According to HSE06@PBE, monoclinic GaAlO₃ (-2% (001) biaxial strain) has a calculated band-gap energy of 5.4 eV. As measured, GaAlO3 (alloy, R-3c) has a band gap of 6.45 eV (film, XPS energy-loss onset).
According to r2SCAN meta-GGA, Ta₂NbW₂C₅ (space group C2/m, monoclinic) (+1.5% [001] uniaxial strain) has a calculated band-gap energy of 0.0 eV.
At the SCAN level, a sheet of WMoS₄ (uniaxial strain ε_xx = -1.5%, x ∥ shortest lattice vector) shows a calculated band-gap energy of 1.8 eV.
According to HSE06 hybrid DFT, SnGeSSe (space group Pmc2₁, orthorhombic) (+1.5% [001] uniaxial strain) has a calculated band-gap energy of 1.2 eV.
At the GW (G0W0 from PBE) level, ditantalum pentoxide (space group Cmmm, orthorhombic) (+3% [100] uniaxial strain) shows a calculated band-gap energy of 3.2 eV. As measured, unstrained Ta2O5 (phase not stated) has a band gap of 3.9 eV.
According to WC, 4H-zinc monosulfide (space group P6₃mc, hexagonal) has a calculated band-gap energy of 1.9 eV. Measurements on it find a band gap of 3.85 eV (4H).
At the DFT (PBE) level, RbY₂CuS₄ (space group Cmcm, orthorhombic) shows a calculated band-gap energy of 1.0 eV.
According to DFT (PBEsol), ZrTaC₂ (space group Pmm2, orthorhombic) (+1% (010) biaxial strain) has a calculated band-gap energy of 0.0 eV.
According to DFT (PBEsol), Au₄SnSiSb₄ (space group Amm2, orthorhombic) has a calculated band-gap energy of 0.0 eV.
At the DFT (PBE) level, PbMgSe2 (space group P-6m2) shows a calculated band-gap energy of 0.0 eV.
According to DFT (PBE), GaAlAsSb (space group P3m1, trigonal) has a calculated band-gap energy of 0.2 eV.
According to HSE06@PBE, 2H-AuAlO2 (space group P63/mmc) (-1% biaxial strain in the (0001) plane) has a calculated band-gap energy of 1.5 eV.